Calculated properties

Formula	Space group	Method	Remark	Atomic volume [A^3/atom]	observed
NbSiC2	P63mc	SevenNet-0 (machine-learned potential)	doubtful: it relaxed to a cell whose proportions differ from the given one's by over 8%	12	-
wurtzite CdSe	P63mc, No. 186	PBE+D3(BJ)	-	29	volume = 28.05 Å³/atom (diffraction)
CaPb	P4/mmm, No. 123	PBE	-	30	-
AlVC2	P3m1, No. 156	MACE-MPA-0 (machine-learned potential)	-	11	-
Sc2AlN3	C2/c, No. 15	PET-OMat-S (machine-learned potential)	-	11	-
HfZrC2	P-6m2, No. 187	r2SCAN	-	13	-
ZnSiO3	C2/m, No. 12	PBE	-	10	ZnSiO3 (C2/c): volume = 11.05 Å³/atom (diffraction)
W14TaMo	I-42m, No. 121	PBEsol	-	16	-
InGaO3	Cm	MACE-MPA-0 (machine-learned potential)	-	13	InGaO3 (P63/mmc): volume = 11.42 Å³/atom (diffraction)
MnFePdSi	F-43m, No. 216	PBEsol	-	12	-
Ti4CN	I-4m2	PET-MAD-S 1.6 (machine-learned potential)	-	13	-
Al8AsP3Sb4	R3m, No. 160	MACE-MPA-0 (machine-learned potential)	-	25	-
K2Bi3Pb	R-3m, No. 166	r2SCAN	-	36	-
Nb2VSi6	C222, No. 21	PBEsol	-	14	-
FeCoP2S6	C2, No. 5	rev-vdW-DF2	-	18	-
HgMgZn4S4Se2	Cm, No. 8	PBE	-	23	-
CdHg2Zn3Se6	Cm, No. 8	MACE-MPA-0 (machine-learned potential)	-	27	-
SC16 GaAs	Pa-3, No. 205	LDA	-	20	GaAs (F-43m): volume = 22.59 Å³/atom (diffraction)
2H-SnS2	-	PET-OMAD-S+D3(BJ) (machine-learned potential)	-	21	-
HfTaW2O8	P-1, No. 2	PBEsol	-	12	-
rock-salt PbSe	Fm-3m, No. 225	GFN1-xTB (tight binding)	-	26	volume = 28.67 Å³/atom (298 K, diffraction)
HfZrO4	P21, No. 4	SevenNet-l3i5+D3(BJ) (machine-learned potential)	-	12	-
zinc-blende GaSb	F-43m, No. 216	MACE-MPA-0 (machine-learned potential)	-	30	-
Co2P	P-62m	PBE	-	11	Co2P (Pnma): volume = 10.92 Å³/atom (diffraction)
SnSi2Ge	R3m, No. 160	PBE	-	25	-
MgZn2O3	C2	PBE	-	12	-
rock-salt NaCl	Fm-3m, No. 225	PBEsol	-	22	volume = 21.99 Å³/atom (293 K, diffraction)
In4SbAs3	I-42m, No. 121	PBE	-	25	-
TiTaGe2Si2	C2, No. 5	PET-MAD-S 1.6 (machine-learned potential)	-	15	-
Sn3MoO8	Immm, No. 71	PET-OMat-S (machine-learned potential)	-	12	-
Co	Fm-3m, No. 225	PBE	-	11	volume = 11.17 Å³/atom (diffraction)
Cs2KCrF6	Fm-3m, No. 225	r2SCAN	-	18	volume = 18.25 Å³/atom (diffraction)